Calculated properties

formula  space group  method  volume [Å³ per atom]  experimental value
WP2  P6_3/mmc, hexagonal  PBEsol  16.4  WP2 (Cmc21): volume 14.64 Å³/atom (diffraction)